Computed values

HSE06+D3 run on TbN (terbium mononitride) (Fm3̄m) finished: B_0 = 185 GPa [expt.: bulk modulus = 176 GPa (high-pressure X-ray powder diffraction to 43 GPa)]
revPBE+D3 run on monoclinic bismuth iron molybdate (remark: D3 may have made this false) finished: lattice constant a = 16.936 Å, length of lattice vector b = 11.733 Å, c lattice constant = 5.294 Å, unit cell parameter beta = 107.64 deg
B3LYP run on alpha-IrV (Cmmm) finished: lattice constant a = 5.787 Å, length of lattice vector b = 6.801 Å, c lattice constant = 2.859 Å [expt.: a = 5.791, b = 6.756, c = 2.796 Å (diffraction, on the paper's own axes)]
evGW0 run on Pb2NbO2(SeO3)2Cl (P21), on the r2SCAN structure finished: theoretical direct gap E_g^dir = 4.78 eV
optB88-vdW run on α-MnMoO4 (C2/m) finished: lattice constant a = 10.472 Å, length of lattice vector b = 9.471 Å, c lattice constant = 7.148 Å, unit cell parameter beta = 106.98 deg [expt.: a = 10.469, b = 9.516, c = 7.143 Å (single crystal, single-crystal X-ray diffraction, on the paper's own axes)]
RPBE run on α-lithia finished: theoretical direct gap E_g^dir = 5.01 eV
DFT-r2SCAN run on C-type scandium(III) oxide finished: theoretical direct gap E_g^dir = 4.43 eV [expt.: band gap = 6.0 eV (cubic)]
r²SCANh run on rock-salt SrO (Fm-3m), on the r2SCAN structure finished: theoretical direct gap E_g^dir = 4.70 eV [expt.: smallest direct gap = 5.79 eV (NaCl structure, 2 K, at X)]
BEEF-vdW run on fcc Ca (Fm-3m) finished: longitudinal velocity of sound = 4.23 km s⁻¹, shear-wave speed = 2.33 km s⁻¹, Debye temperature = 213 K [expt.: longitudinal speed of sound = 4180 m/s, or 4.18 km/s (fcc (A1), 348 K), transverse speed of sound = 2.49 km/s, Debye temperature = 230 K (compiled low-temperature limit)]
HSE06+D3 run on L21 GaNbNi₂ finished: formation energy from the elements = -0.5 eV/atom
DFT-PBEsol run on Sm-211 (CuSm₂BaO₅) finished: high-frequency dielectric constant ε_∞ = 7.34
PBE0 run on tetragonal Pb₂CsBr₅ (I4/mcm) finished: theoretical E_g = 4.6 eV [expt.: optical gap = 3.26 eV (tetragonal, powder, UV-visible absorption spectroscopy)]
B3LYP run on 2-manganese tetraphosphide (P1̄), structure relaxed at the r²SCAN level finished: theoretical direct gap E_g^dir = 2.07 eV [expt.: MnP4 (monoclinic 8-layer (8L), C2/c): band gap = 0.28 eV (single crystal, thermal gap, twice the resistivity activation energy, resistivity vs temperature)]
revPBE+D3 run on chalcopyrite copper aluminum telluride finished: formation energy from the elements = -0.2 eV/atom
BEEF-vdW run on Tl₂TeI₆ (P2₁/c) finished: formation energy from the elements = -0.4 eV/atom
AM05 run on ReO3-type scandium trifluoride finished: lattice constant a = 4.031 Å [expt.: a = 4.014 Å (295 K, powder X-ray diffraction)]